1. Na2ICl (P4/mmm): GGA-PBEsol bulk modulus 20 GPa
2. VWSi4 (#65): GGA-PBEsol bulk modulus 209 GPa
3. TiCu2Al (Fm-3m), at 4 GPa: GGA-PBEsol bulk modulus 166 GPa
4. hexagonal La2O3, at 2 GPa: PET-OMAD-S (machine-learned potential) (remark: doubtful: it relaxed to a cell whose proportions differ from the given one's by over 8%) bulk modulus 109 GPa [lab value: La2O3 (A-type hexagonal, P-3m1) at ambient pressure: bulk modulus 113 GPa]
5. rutile GeO2, +1% biaxial strain in the (001) plane: GGA-PBEsol bulk modulus 209 GPa [lab value: unstrained GeO2 (rutile, P42/mnm): bulk modulus 257.6 GPa (ultrasonics)]
6. TiMo2B6 (R-3m): GGA-PBE bulk modulus 281 GPa
7. RhNiAl2 (#123): r²SCAN bulk modulus 194 GPa
8. Y4PS3 (#221): GGA-PBEsol bulk modulus 101 GPa
9. cubic BAs, at 16 GPa: GGA-PBEsol bulk modulus 203 GPa [lab value: BAs (cubic, F-43m) at ambient pressure: bulk modulus 148 GPa]
10. rock-salt PbTe: GGA-PBE bulk modulus 39 GPa [lab value: bulk modulus 41 GPa (cubic, polycrystal, 293 K)]
11. ScCu (Pm-3m), on the lattice of ScAu: LDA bulk modulus 56 GPa
12. antiperovskite La3AlN (#221): GGA-PBEsol bulk modulus 71 GPa
13. BaLi5 (#191): MACE-MPA-0 (machine-learned potential) bulk modulus 12 GPa
14. AlSb: PET-OMAD-S (machine-learned potential) bulk modulus 47 GPa [lab value: bulk modulus 57 GPa (zincblende, EDXD)]
15. Ca4S3O (Pm-3m): GGA-PBEsol bulk modulus 67 GPa
16. SiGe3O8 (#71): PET-OMAD-S (machine-learned potential) bulk modulus 236 GPa
17. Al3AsSb2 (#156): GGA-PBEsol bulk modulus 58 GPa
18. NaCl-type SnP: r²SCAN bulk modulus 82 GPa
19. rock-salt SrS (Fm-3m): GGA-PBE bulk modulus 49 GPa [lab value: bulk modulus 58 GPa]
20. SnSiO4 (#141): PET-OMAD-S (machine-learned potential) bulk modulus 202 GPa
21. SrSi2 (P6/mmm): GGA-PBEsol bulk modulus 56 GPa [lab value: SrSi2 (SrSi2 type, P4332): bulk modulus 50.3 GPa]
22. Na4Mg3ZnAs4 (#121): GGA-PBEsol bulk modulus 36 GPa
23. ZrSiC2 (#156), -3% biaxial strain in the (0001) plane: GGA-PBEsol bulk modulus 184 GPa
24. 2H-CuAlO2 (#194): PET-OMAD-S (machine-learned potential) bulk modulus 180 GPa [lab value: CuAlO2 (R-3m): bulk modulus 200 GPa (high-pressure X-ray diffraction)]
25. TaV2B6 (#166): PET-OMAD-S (machine-learned potential) bulk modulus 262 GPa
26. BeZn3Se4 (#215): GGA-PBEsol bulk modulus 69 GPa
27. Al3BN2P2 (P-4m2), +2.4% uniaxial strain along [001]: GGA-PBEsol bulk modulus 146 GPa
28. Rh2P (#225): GGA-PBEsol bulk modulus 256 GPa
29. ZnHgSe2 (#115): PET-OMAD-S (machine-learned potential) bulk modulus 56 GPa
30. TiRhCuAl (#99): GGA-PBEsol bulk modulus 169 GPa
31. GaBP2 (#160): PET-OMAD-S (machine-learned potential) bulk modulus 109 GPa
32. LaZn5 (#191): GGA-PBEsol bulk modulus 84 GPa